First-principles data

* AlGa2N3 (Imm2), at 8 GPa: HSE06@PBE calculated band gap 4.1 eV; vs experiment: AlGa2N3 (alloy, P63mc): band gap = 4.09 eV (film, photoluminescence peak)
* Ga5InN6 (No. 8), +2% [001] uniaxial strain: r²SCAN effective mass of electrons 0.15 m0
* tetragonal lead titanium oxide, -0.5% (001) biaxial strain: GW (G0W0@LDA) calculated band gap 3.5 eV
* Fe3Ni2 (P4/mmm): revTPSS (remark: doubtful: it includes the strain energy of another functional's geometry) formation energy 0.0 eV/atom
* V2Nb2TaN5 (No. 160): WC density of electronic states g(E) within roughly 0.2 eV on either side of the Fermi level 0.640 states/eV per atom
* RuNiGe4 (R-3m), +1% biaxial strain in the (11-20) plane: PBE calculated band gap 0.0 eV
* AgCo (No. 166): PBE formation energy 0.4 eV/atom
* CdS (P63mc), on the lattice of CdSe: PET-MAD-S 1.6 (machine-learned potential) (remark: without LO-TO splitting) highest optical phonon frequency at Γ 245 cm^-1; vs experiment: CdS (F-43m): highest zone-centre phonon = 246 cm⁻¹ (film, 4.1 nm, 100 K, in situ resonant Raman)
* ordered Mg0.25Cd0.5Zn0.25S (No. 8): optB88-vdW calculated band gap 1.6 eV
* γ-Nb4N3 (I4/mmm): PBE atomic volume 12 Å³/atom
* FeGa3 (iron trigallide) (No. 136), +2% (001) biaxial strain: PET-OMAD-S+D3(BJ) (machine-learned potential) atomic volume 15 Å³/atom; vs experiment: unstrained FeGa3 (P42/mnm): volume = 16.12 Å³/atom (diffraction)
* TaNbAsSb (Imm2), at 7.5 GPa: PBEsol density of electronic states g(E) within roughly 0.2 eV on either side of the Fermi level 0.204 states/eV per atom
* ordered InP0.5Sb0.5 (No. 160), +1.5% [0001] uniaxial strain: r²SCAN atomic volume 31 Å³/atom
* PbSeO3 (lead(II) selenite), freestanding sheet: PBE0@PBE IP 7.2 eV
* ordered PbHf0.5Ti0.5O3 (No. 99), -0.75% (100) biaxial strain: r2SCANh calculated direct band gap 3.970 eV
* ordered Zr0.4Hf0.6N (No. 166): PET-OMat-S (machine-learned potential) formation energy -1.8 eV/atom